Calculated properties

At the LDA level, ordered In0.6Ga0.4Sb (R3m, no. 160) (+1.5% biaxial strain in the (0001) plane, other dimensions held) (remark: doubtful) shows a near-Fermi-level density of states (DOS, window half-width ≈ 0.2 eV) of 0.035 states/eV per atom.
At the PBEsol level, TiNbO4 (Cmmm, no. 65) shows a near-Fermi-level density of states (DOS, window half-width ≈ 0.2 eV) of 0.575 states/eV per atom.
At the LDA level, AgSb2Au (Cmmm, no. 65) (at 4.5 GPa) shows a V/N of 20.5 Å³/atom.
At the PBEsol level, Mn3Fe9Co4 (Pmmm, no. 47) (+0.75% uniaxial strain along [001]) shows a near-Fermi-level density of states (DOS, window half-width ≈ 0.4 eV) of 0.978 states/eV per atom, a spin polarization around the Fermi energy of 19.71 % and a highest spin moment of any atom of 2.491 μ_B.
According to rev-vdW-DF2, Ge2In2O5 (P-3m1, no. 164) has a hole eff. mass (directional harmonic avg.) of 1.194 m_e.
According to PBEsol, ordered MnZr0.5Ti0.5O3 (R3, no. 146) (+1.2% biaxial strain in the (0001) plane) (remark: not the ground state) has a highest spin moment of any atom of 3.972 μ_B, a strain energy of 2.936 meV per atom and a direction-averaged in-plane stress σ_ip (positive for tension) of 3.532 GPa.
According to PBEsol, CoNi3Al4 (R-3m, no. 166) (+3% biaxial strain in the (0001) plane) has an out-of-plane strain normal to (0001) of -1.316 %.
At the revPBE level, spinel ZnGa2O4 (Fd-3m) (remark: doubtful: it includes the strain energy of another functional's geometry) shows a heat of formation of -1.60 eV atom⁻¹.
According to LAK, CuZnSe2 (R3m) (+1% biaxial strain in the (0001) plane) has a near-Fermi-level density of states (DOS, window half-width ≈ 0.2 eV) of 0.503 states/eV per atom and a Fermi velocity averaged over the Fermi surface of 4.355 10⁵ m/s.
At the PBE+D3(BJ) level, HfPtS2Se2 (P3m1) shows a V/N of 21.7 Å³/atom.
At the PBE level, YGa2Al3N6 (Cm, no. 8) (remark: doubtful) shows a hole eff. mass (directional harmonic avg.) of 2.323 m_e.
At the r2SCAN level, ordered CaTi0.5Zr0.5O3 (P4/mmm, no. 123) shows an elastic constant C33 of 354.6 GPa and an elastic constant C44 of 81.74 GPa.
At the PET-OMat-S (machine-learned potential) level, Bi2NiAlO6 (R3, no. 146) shows a Voigt–Reuss–Hill shear modulus of 61.13 GPa, a Hill Young's modulus E_H of 155.3 GPa, an elastic constant C11 of 235.2 GPa, an elastic constant C12 of 109.2 GPa, an elastic constant C13 of 58.52 GPa and an elastic constant C33 of 143.8 GPa.
According to LDA, cubic SrF2 has a bulk modulus B_0 of 86 GPa. Experimentally, SrF2 (Fm-3m) has a bulk modulus of 69.9 GPa (300 K, from single-crystal elastic constants).
At the GW (G0W0@PBE) level, YAlN2 (P4/mmm, no. 123) shows a theoretical lowest direct band-gap energy E_dir of 0.629 eV.
According to PBEsol, NiFe (Pm-3m) has a magnetization M of 1.75 μB per atom. Measurements on Fe0.5Ni0.5 (alloy, Fm-3m) find a saturation moment per atom of 1.65 μB (magnetisation).